Crystal  Space group  Case  Functional  Remark  Result  observed
ordered GaSe0.25S0.75  -  sheet, uniaxial ΔL/L_0 = +0.8% along the in-plane direction orthogonal to a shortest lattice vector  r2SCAN meta-GGA  doubtful  conduction band minimum below the vacuum level 3.69 eV  -
cubic intermetallic RuTi  No. 221  at the lattice parameters of RuAl  optB88-vdW  -  bulk modulus K 292 GPa  -
tetragonal ordered Sr0.5Ca0.5MnBi2  No. 99  -2.4% [100] uniaxial strain  GGA-PBEsol  not the ground state  DOS spin polarization near E_F -23.08 %; highest spin magnetic moment among all atomic sites 3.789 Bohr magnetons; strain energy E_s 2.747 meV per atom; tension-positive uniaxial stress -1.384 GPa  -
monoclinic lead cadmium telluride PbCdTe2  No. 8  -  GGA-PBEsol  -  harmonic mean of the directional hole effective masses 0.542 m_0  -
MnCo3  Pmmm  -  MACE-MPA-0 (machine-learned potential)  without LO-TO splitting  maximum zone-center phonon frequency (no LO-TO splitting) 194 1/cm  -
tetragonal niobium silicide Nb3Si  No. 82  -0.75% isotropic strain within the (001) plane  GGA-PBE  -  V/N 17.0 Å3/atom  unstrained Nb3Si (Pm-3m): volume 18.79 Å³/atom (diffraction)
orthorhombic MgGeO2  No. 36  -  DFT-LDA  -  electron effective mass 0.39 m_0  -
rhombohedral graphite (C)  No. 166  +2% isotropic strain within the (0001) plane  r2SCAN+rVV10  -  V/N 9.1 Å3/atom  unstrained C (R-3m): volume 8.74 Å³/atom (diffraction)